First-principles data

Hf2Zr3N5 [C2/m], +1.2% biaxial strain in the (010) plane by PBEsol → mean atomic volume 11.8 Å3/atom
Ti4Co7Si6 [Im-3m] by MACE-MPA-0 (machine-learned potential) → mean atomic volume 12.2 Å3/atom
ZrTiO4 [P-4m2], at 20 GPa by TPSS → mean atomic volume 9.7 Å3/atom
Li2BiNbO6 [R-3] by PBE → mean atomic volume 12.0 Å3/atom
NaLiI2O6 [Pc] by MACE-MPA-0 (machine-learned potential) → mean atomic volume 18.6 Å3/atom
bcc Mo by SevenNet-0 (machine-learned potential) → mean atomic volume 15.9 Å3/atom [measured: volume = 15.59 Å³/atom (diffraction)]
Y2Re2AlSb [Amm2] by r2SCAN → mean atomic volume 21.0 Å3/atom
Y6ScGaN8 [C2/m] by PET-OMat-S (machine-learned potential) → mean atomic volume 13.8 Å3/atom
CuCdGaO3 [P3m1] by AM05+U → mean atomic volume 11.0 Å3/atom
3R-MoSe2 [R3m] by GFN1-xTB (tight binding) (remark: doubtful: it relaxed to a cell whose proportions differ from the given one's by over 8%) → mean atomic volume 20.2 Å3/atom
Nb4S3Se4Te [P3m1] by r²SCAN+D3(BJ) → mean atomic volume 21.7 Å3/atom
LiWO2 [R-3m] by PET-OMat-S (machine-learned potential) → mean atomic volume 9.6 Å3/atom
Ga3AlP3Sb [P3m1] by GFN1-xTB (tight binding) → mean atomic volume 23.4 Å3/atom
IrPdNi2Si2Ge2 [Pm], -1.5% biaxial strain in the (001) plane by PET-OMat-S (machine-learned potential) → mean atomic volume 14.2 Å3/atom
CaHF [F-43m] by LDA → mean atomic volume 12.4 Å3/atom
rock salt GaN by PBE → mean atomic volume 9.8 Å3/atom [measured: GaN (P63mc): volume = 11.52 Å³/atom (diffraction)]
BiCl3 [Pm-3m], +2% biaxial strain in the (001) plane by PBE → mean atomic volume 41.5 Å3/atom [measured: unstrained BiCl3 (Pna21): volume = 27.58 Å³/atom (diffraction)]
SnTi2O6 [C222] by PBEsol → mean atomic volume 21.0 Å3/atom
wurtzite AlP [P6_3mc] by GFN1-xTB (tight binding) → mean atomic volume 21.5 Å3/atom
Co5Pt2SiGe3 [P-6m2], at 6 GPa by PBEsol → mean atomic volume 12.9 Å3/atom
Fe [Fm-3m] by PBE (remark: doubtful) → mean atomic volume 10.2 Å3/atom [measured: volume = 11.58 Å³/atom (diffraction)]
high quartz (SiO2), -0.75% biaxial strain in the (10-10) plane by MACE-MPA-0 (machine-learned potential) → mean atomic volume 13.9 Å3/atom [measured: unstrained SiO2 (P6222): volume = 13.23 Å³/atom (diffraction)]
W3C [Pnma], -2.4% biaxial strain in the (010) plane by r2SCAN → mean atomic volume 12.8 Å3/atom
AlB5N6 [P-62m] by r²SCAN+D3(BJ) → mean atomic volume 9.5 Å3/atom